First-principles data

* cubic Ba2O6SnZr in Fm-3m: HSE06@PBE calculated widest gap near the Fermi level 6.011 eV, calculated gap between filled and empty levels 6.011 eV [experiment: BaZr0.5Sn0.5O3 (alloy, Pm-3m): band gap 4.2 eV (UV-vis diffuse reflectance at room temperature)]